Calculated properties

Crystal & Space group & Case & Theory & Result & lab value \\
\hline
CrFeB4 & P-6m2, hexagonal & uniaxial [1-100] strain of +1% & PW91 & electronic DOS in a window of about ±0.2 eV centered on the Fermi energy 0.478 states/eV per atom & - \\
Mn3Ge & Pm-3m, cubic & - & r2SCAN & electronic DOS in a window of about ±0.2 eV centered on the Fermi energy 0.830 states/eV per atom; average Fermi velocity 1.791 10⁵ m/s; spin polarization near the Fermi level -57.17 %; maximum local spin moment 2.424 μB & ordered moment = 0.87 μB (powder, for Mn, saturation magnetisation per Mn) \\
AgBiGe2P4 & I-4, tetragonal & - & LDA & electronic DOS in a window of about ±0.2 eV centered on the Fermi energy 0.190 states/eV per atom & - \\
C15 YIr2 & Fd-3m & -1% biaxial strain in the (001) plane & PBE & electronic DOS in a window of about ±0.2 eV centered on the Fermi energy 0.596 states/eV per atom & - \\
LaYTi2O6 & Fm-3m, cubic & - & PBEsol & electronic DOS in a window of about ±0.2 eV centered on the Fermi energy 0.381 states/eV per atom & - \\
In5Sn & C2/m, monoclinic & biaxially strained by -0.75% in the (010) plane & PBEsol & electronic DOS in a window of about ±0.2 eV centered on the Fermi energy 0.461 states/eV per atom; E(ε) − E(0) 0.571 meV per atom; mean biaxial stress (tension positive) -0.394 GPa & - \\
Ta2V3C5 & P-6m2, hexagonal & - & PBE & electronic DOS in a window of about ±0.2 eV centered on the Fermi energy 0.964 states/eV per atom & - \\
LiGaZr2O6 & P4/mmm, tetragonal & - & PBEsol & electronic DOS in a window of about ±0.2 eV centered on the Fermi energy 0.605 states/eV per atom & - \\
RbCu4S3 & P4/mmm, tetragonal & - & TPSS & electronic DOS in a window of about ±0.2 eV centered on the Fermi energy 0.517 states/eV per atom & - \\
rock-salt tin monophosphide & Fm-3m, cubic & - & WC & electronic DOS in a window of about ±0.2 eV centered on the Fermi energy 0.311 states/eV per atom; average Fermi velocity 14.29 10⁵ m/s & - \\
Cu3Au-type PtNi3 & - & - & PBEsol & electronic DOS in a window of about ±0.2 eV centered on the Fermi energy 1.629 states/eV per atom; spin polarization near the Fermi level -61.43 %; Voigt–Reuss–Hill shear modulus 102.0 GPa; Young's modulus (Voigt–Reuss–Hill average) 267.4 GPa; c11 319.2 GPa; c12 194.1 GPa & - \\
manganese(II) telluride & P63/mmc, hexagonal & biaxially strained by +1.2% in the (0001) plane & WC & electronic DOS in a window of about ±0.2 eV centered on the Fermi energy 1.146 states/eV per atom; average Fermi velocity 2.392 10⁵ m/s; spin polarization near the Fermi level -37.17 %; maximum local spin moment 2.065 μB & unstrained MnTe (hexagonal NiAs type, P63/mmc): ordered moment = 4.8 μB (for Mn, neutron diffraction) \\
Pd2GeIn & C222, orthorhombic & at 2.5 GPa & r2SCAN & electronic DOS in a window of about ±0.2 eV centered on the Fermi energy 0.458 states/eV per atom; average Fermi velocity 6.144 10⁵ m/s & - \\
LiPdGa2 & Fm-3m & at 5 GPa & SCAN & electronic DOS in a window of about ±0.2 eV centered on the Fermi energy 0.215 states/eV per atom; average Fermi velocity 10.99 10⁵ m/s & - \\
Fe2SeTe & P-6m2, hexagonal & - & PBE & electronic DOS in a window of about ±0.2 eV centered on the Fermi energy 1.027 states/eV per atom; average Fermi velocity 2.857 10⁵ m/s; spin polarization near the Fermi level -48.87 %; maximum local spin moment 2.362 μB & - \\
rutile VO2 & P42/mnm & - & PBE & electronic DOS in a window of about ±0.2 eV centered on the Fermi energy 0.462 states/eV per atom; spin polarization near the Fermi level 97.62 %; maximum local spin moment 1.177 μB & - \\